Computed values

We ran LDA on a two-dimensional structure of SnVS2Se2 (#6) (layer count 1) and found that its density of states within about 0.2 eV of the Fermi energy is 0.477 states/eV per atom, its electron spin polarization in an energy window around E_F is 36.18 % and its maximum site-projected spin moment is 0.772 μ_B. We ran GGA-PBE on SnIn3 (#8) and found that its density of states within about 0.2 eV of the Fermi energy is 0.326 states/eV per atom. We ran LDA on a sheet of InGaO2 (P3m1) (2 layers) and found that its density of states within about 0.2 eV of the Fermi energy is 0.125 states/eV per atom. When a film with its surfaces parallel to the (111) planes of Ga2Au (~14 Å thick, outermost Ga replaced by Sb) is calculated with r2SCAN+rVV10, the density of states within about 0.2 eV of the Fermi energy is 0.321 states/eV per atom. When Pb3C2Ge (#156) is calculated with GGA-PBEsol, the density of states within about 0.2 eV of the Fermi energy is 0.218 states/eV per atom. When the (100) surface of SnPt2Si (#31) (thickness t = 7.2 Å) is calculated with GGA-PBEsol (remark: doubtful), the density of states within about 0.2 eV of the Fermi energy is 0.367 states/eV per atom. We ran r²SCAN on CoNiIn2 (P4/mmm) and found that its density of states within about 0.2 eV of the Fermi energy is 0.424 states/eV per atom, its mean Fermi velocity ⟨v_F⟩ is 6.119 10⁵ m/s, its electron spin polarization in an energy window around E_F is -19.93 % and its maximum site-projected spin moment is 1.196 μ_B. When IrPtGeSi (P21/m) is calculated with GGA-PBEsol, the density of states within about 0.2 eV of the Fermi energy is 0.153 states/eV per atom. We ran LDA on a (001) film of HfGe2 (about 9 Å thick, with Nb for the outermost Hf) and found that its density of states within about 0.2 eV of the Fermi energy is 0.358 states/eV per atom. When the (11-20) surface of Ta2C (#166) (thickness t = 6.2 Å) is calculated with GGA-PBE, the density of states within about 0.2 eV of the Fermi energy is 0.873 states/eV per atom. We ran GGA-PBE on Ti2GeSi3 (#5) and found that its density of states within about 0.2 eV of the Fermi energy is 0.365 states/eV per atom. When the (0001) surface of α-Ti (thickness t = 9.2 Å) is calculated with LDA, the density of states within about 0.2 eV of the Fermi energy is 1.640 states/eV per atom. We ran GGA-PBEsol on Y2AlSnGe2 (C2/m) and found that its density of states within about 0.2 eV of the Fermi energy is 0.411 states/eV per atom. When Zr2CN (#123) is calculated with GGA-PBEsol, the density of states within about 0.2 eV of the Fermi energy is 0.255 states/eV per atom and the mean Fermi velocity ⟨v_F⟩ is 7.891 10⁵ m/s. We ran GGA-PBEsol on MoCoNiSi3 (R3m) and found that its density of states within about 0.2 eV of the Fermi energy is 0.624 states/eV per atom. We ran GGA-PBE on the (001) surface of ZrB12 (#225) (thickness t = 3.7 Å) and found that its density of states within about 0.2 eV of the Fermi energy is 0.497 states/eV per atom. We ran PBE+D3(BJ) on a two-dimensional structure of ReMoTa2S8 (#8) (layer count 1) and found that its density of states within about 0.2 eV of the Fermi energy is 0.355 states/eV per atom. We ran GGA-PBEsol on the (11-20) surface of WNbC (#156) (thickness t = 7.7 Å) and found that its density of states within about 0.2 eV of the Fermi energy is 0.754 states/eV per atom. When the (111) surface of Zr3Cd (Pm-3m) (10.1 Å film) is calculated with LDA (VWN), the density of states within about 0.2 eV of the Fermi energy is 1.207 states/eV per atom. When Au2Mn (#139) is calculated with GGA-PBEsol, the density of states within about 0.2 eV of the Fermi energy is 0.312 states/eV per atom, the mean Fermi velocity ⟨v_F⟩ is 8.133 10⁵ m/s, the electron spin polarization in an energy window around E_F is -0.35 % and the maximum site-projected spin moment is 3.811 μ_B. In the lab, Au2Mn (I4/mmm) shows an ordered moment of 3.6 μB (powder, for Mn, 0 K, neutron diffraction). We ran GGA-PBEsol on the (001) surface of RhRu2 (#12) (thickness t = 18.4 Å) and found that its density of states within about 0.2 eV of the Fermi energy is 1.065 states/eV per atom. We ran r²SCAN on the (001) surface of NiPdSi2 (#11) (thickness t = 11.8 Å) and found that its density of states within about 0.2 eV of the Fermi energy is 0.383 states/eV per atom. We ran WC on the (001) surface of Sn2In2Au (#12) (thickness t = 12.7 Å) and found that its density of states within about 0.2 eV of the Fermi energy is 0.493 states/eV per atom. When the (11-20) surface of MoP (P-6m2) (8.1 Å film) is calculated with GGA-PBEsol, the density of states within about 0.2 eV of the Fermi energy is 0.933 states/eV per atom.